[r²SCAN] HfZrTi2Si8 (Amm2), +1% biaxial strain in the (001) plane: maximum first-shell bond length around titanium = 2.787 Å, ε⊥ (normal to the (001) plane) = -0.754 %
[non-SCC DFTB (tight binding)] quartz (O2Si) (P3221): bulk modulus B0 = 24 GPa; vs measured: bulk modulus = 38.3 GPa (single crystal, Hill average of measured single-crystal constants)
[rev-vdW-DF2] PbBr2 (Cmce) (remark: doubtful: a label or description may not fit the structure that was computed): atomic volume = 36 Å³ per atom; vs measured: PbBr2 (Pnma): volume = 30.34 Å³/atom (diffraction)
[DFT-LDA] ZnSc2O4 (Fd-3m): CBM effective mass = 0.43 mₑ
[MACE-MPA-0 (machine-learned potential)] α-alane (AlH3), -2.4% biaxial strain parallel to (0001): atomic volume = 9 Å³ per atom; vs measured: unstrained AlH3 (Pnnm): volume = 9.52 Å³/atom (293 K, diffraction)
[PET-MAD-S 1.6 (machine-learned potential)] epsilon-ZrH2 (I4/mmm), at 12 GPa: atomic volume = 8 Å³ per atom; vs measured: ZrH2 (I4/mmm) at ambient pressure: volume = 9.09 Å³/atom (diffraction)
[GGA-PBEsol] LiC6 (P6/mmm), +3% biaxial strain in the (0001) plane: ε⊥ (normal to the (0001) plane) = -0.205 %
[GGA-PBEsol] N7Nb4Ta3 (C2/m), at 6 GPa: maximum first-shell bond length around tantalum = 2.168 Å, (V − V0)/V0 = -1.686 %
[GW (G₀W₀@PBE)] ordered KCl0.5Br0.5 (R-3m), +0.5% biaxial strain parallel to (0001): theoretical smallest valence-to-conduction band gap at the same k-point = 7.289 eV
[GGA-PBE] InGaAlN3 (P3m1), +1.5% biaxial strain in the (11-20) plane: atomic volume = 11 Å³ per atom
[PBE+D3(BJ)] Mo2ReS8W (Pmm2), [100] axis strained by +3%, remaining dimensions unchanged: theoretical electronic band gap = 0.0 eV
[GGA-PBE] In6GaSb (P-6m2): atomic volume = 27 Å³ per atom
[DFT-LDA] In2Ga2P2SbAs (P1) (remark: doubtful: it includes the strain energy of another functional's geometry): total energy with respect to the Pm configuration with 62% unlike-atom pairs = 9.640 meV atom⁻¹
[SevenNet-l3i5 (machine-learned potential)] Ge2SSe (P4/mmm): stiffness matrix element C44 = 21.89 GPa
[GGA-PBE] MgSe3Zn2 (P3m1): hole effective mass (harmonic mean over directions) = 0.350 mₑ
[DFT-LDA] ordered Sn0.75Si0.25C (P-43m), -0.8% biaxial strain parallel to (001): density ρ = 6.459 g/cm3, mean nearest-neighbor separation = 1.997 Å, shortest bond length from Sn to its first coordination sphere = 2.145 Å, maximum first-shell bond length around tin = 2.147 Å, ε⊥ (normal to the (001) plane) = 0.714 %
[GGA-PBEsol] ordered TiSnS3.5Se0.5, 2D sheet, +1.6% uniaxial strain along the shortest lattice vector: unit-cell parameter a = 6.367 Å, lattice parameter b = 6.927 Å, mean nearest-neighbor separation = 2.459 Å, height difference Δz between the highest and lowest atoms = 3.024 Å, shortest bond length from Ti to its first coordination sphere = 2.370 Å, maximum first-shell bond length around titanium = 2.633 Å
[r²SCAN] WS3 (Pm-3m), +2.4% biaxial strain in the (111) plane (remark: doubtful): elastic strain energy = 10.82 meV atom⁻¹
[DFT-LDA] AuIn3 (Immm): average DOS within approximately ±0.2 eV of the Fermi level = 0.393 states/eV per atom
[GGA-PBE] fcc Ni: bulk modulus B0 = 196 GPa; vs measured: bulk modulus = 176 GPa (fcc, polycrystal)
[GGA-PBEsol] HfO4Si (P2), strained +4.5% in shear between [001] and [010]: elastic strain energy = 1.328 meV atom⁻¹, shear stress τ = 0.614 GPa
[r2SCAN+rVV10] Fe2Mn2Ni5Pt (P4mm), +1% uniaxial strain parallel to [001]: average DOS within approximately ±0.2 eV of the Fermi level = 0.749 states/eV per atom, electron spin polarization in an energy window around EF = -61.30 %, maximum site-projected spin moment = 3.657 μB
[DFT-LDA] AlNbO6Pb2 (Pmm2), +1.5% biaxial (001) strain at constant perpendicular cell length: hole effective mass (harmonic mean over directions) = 0.467 mₑ, mean in-plane stress σ∥ (positive = tensile) = 6.153 GPa
[GGA-PBE] Sn2STe (Pm), +1.5% biaxial strain in the (010) plane, other dimensions held: elastic strain energy = 2.041 meV atom⁻¹, mean in-plane stress σ∥ (positive = tensile) = 0.593 GPa